Sn$_{2}$Pd [Fm-3m]; DFT-LDA; elastic constant C$_{44}$: 22.12 GPa; ν (Hill average): 0.390; isotropic aggregate V$_{P}$: 3.911 km/s; shear sound speed (polycrystalline): 1.660 km/s; Debye temperature Θ$_{D}$ from the average sound velocity: 200.0 K [experiment: Sn2Pd (tetragonal, I41/acd): Debye temperature = 172.2 K (calorimetric, low-temperature heat capacity)]